| Compound | Symmetry | System | Functional | Remark | Result | lab value |
|---|---|---|---|---|---|---|
| Mg₃BeN₂O | P4/mmm | - | DFT (PBEsol) | - | conduction-band effective mass 0.24 m_e | - |
| Zn₃CuO₄ | P-43m | - | DFT-LDA | - | net magnetization 0.11 Bohr magnetons per atom | - |
| CsCl-type PdAl | - | (001) in-plane biaxial strain of +0.8% | EAM (force field) | - | mean atomic volume 15.7 Å³/atom | - |
| Cr₃Co | Pm-3n | - | r2SCAN meta-GGA | doubtful | ΔEf 0.28 eV per atom | - |
| NbCo4Al3 | P4/mmm | - | DFT (PBEsol) | - | mean density of states in a window of roughly ±0.2 eV centred on EF 0.427 states/eV per atom | - |
| Zr₃Pt₂Si₄ | C2/m | (010) in-plane biaxial strain of -0.75% | DFT (PBEsol) | - | mean atomic volume 16.3 Å³/atom | - |
| Cu2CdSiS2Se2 | C2 | +2.25% shear strain between [100] and [010] | r2SCAN meta-GGA | - | hole effective mass mh* harmonically averaged over directions 0.458 m_e; strain energy Es 1.304 meV/atom; shearing stress (τ) 0.899 GPa | - |
| cinnabar-type HgSe | P3₂21 | P = 0.5 GPa | HSE06 hybrid DFT | - | computed band gap Eg 1.37 eV | HgSe (F-43m) at ambient pressure: band gap = 0.0 eV (zero-gap material) |
| Zr₂TiPtS₈ | P2/m | ε_[010] = +1.2%, uniaxial | rev-vdW-DF2 | doubtful: the gap is so narrow that the bands may be inverted | hole effective mass mh* harmonically averaged over directions 0.635 m_e | - |
| TaMn2Ga | Fm-3m | - | DFT (PBEsol) | - | bulk modulus K 225 GPa | - |
| Ta₃PbC | Cmcm | - | r2SCAN meta-GGA | - | bulk modulus K 142 GPa | - |
| Cr2Al | P-3m1 | spins parallel | DFT (PBEsol) | - | largest single-site spin moment (m_max) 0.000 Bohr magnetons; mean density of states in a window of roughly ±0.4 eV centred on EF 0.637 states/eV per atom | Cr2Al (I4/mmm): ordered moment = 0.95 μB (for Cr) |
| C₃₆H₃₀Te₆ | P-1 | - | r2SCAN meta-GGA | doubtful: it includes the strain energy of another functional's geometry | ΔEf 0.07 eV per atom | - |
| Ba₂OPo | P4/nmm | - | DFT (PBEsol) | - | c13 13.10 GPa; c33 69.92 GPa; c44 10.03 GPa; Poisson's ratio (Voigt–Reuss–Hill average) 0.303; polycrystalline longitudinal sound velocity 3.024 km s⁻¹; polycrystalline transverse sound velocity 1.609 km s⁻¹ | - |
| Sr₂NbIrO₆ | Fm-3m | - | r2SCAN meta-GGA | doubtful | hole effective mass mh* harmonically averaged over directions 1.573 m_e | - |
| fluorite TiO₂ | Fm-3m | - | HSE03 | - | computed minimum direct band gap 3.066 eV | TiO2 (anatase, I41/amd): smallest direct gap = 3.98 eV (experiment quoted from earlier work) |
| RbPbBi | P63mc | - | r2SCAN meta-GGA | - | isotropic shear modulus μ (Hill approximation) 10.44 GPa; E_Hill 26.46 GPa; c11 34.17 GPa; c12 14.43 GPa; c13 12.22 GPa | - |
| TiRu₆Ge₆ | P6/mmm | - | HISS | - | mean density of states in a window of roughly ±0.4 eV centred on EF 0.276 states/eV per atom; spin polarization around the Fermi energy -30.88 %; largest single-site spin moment (m_max) 0.728 Bohr magnetons | - |
| Ni₅CuAl₄ | P4/mmm | in the unit cell of Ni₅CuGa₄ | N12 | - | mean density of states in a window of roughly ±0.2 eV centred on EF 0.448 states/eV per atom | - |
| Sc4RuPd2Zn | R-3m | - | mBEEF | - | mean atomic volume 17.8 Å³/atom | - |
| AcAgSeO6 | P312 | on the lattice of AcAgTeO6 | rMS-RPBEl | - | mean density of states in a window of roughly ±0.2 eV centred on EF 0.887 states/eV per atom | - |
| CoRuSb₂ | P2₁/m | - | PET-OMat-S (machine-learned potential) | - | ΔEf -0.11 eV per atom | - |
| Cu8Sn3 | C2/m | - | HSE06 hybrid DFT | - | mean density of states in a window of roughly ±0.4 eV centred on EF 0.250 states/eV per atom | - |
| Mg₄Nb₂Se₉ | P6₃/m | - | HSE06 hybrid DFT | - | mean atomic volume 23.7 Å³/atom | - |
| ZrPt₅Ag₂ | I4/mmm | - | HSE06 hybrid DFT | - | bulk modulus K 185 GPa | - |
| CsY₅S₈ | C2/m | - | MACE-MPA-0 (machine-learned potential) | - | bulk modulus K 35 GPa | - |
| VFe₅Al₄ | P4/mmm | - | DFT (PBEsol) | - | ΔEf -0.39 eV per atom | - |
| Pt2Ag | Cmcm | - | r2SCAN meta-GGA | doubtful | total energy with respect to the I4/mmm-ordered phase 12.14 meV/atom | - |
| Mn₂FeSi | I4/mmm | - | DFT (PBEsol) | doubtful | ΔEf -0.38 eV per atom | - |
| Sr₂FeZnO₆ | Fm-3m | - | DFT-LDA | - | net magnetization 0.40 Bohr magnetons per atom | - |
| Sr₂CuNiO₃Se | P4/nmm | - | r²SCAN+rVV10 | - | net magnetization 0.15 Bohr magnetons per atom | - |
| MgCdCu₄P₄ | C2/m | - | HSE06 hybrid DFT | doubtful: it includes the strain energy of another functional's geometry | ΔEf -0.04 eV per atom | - |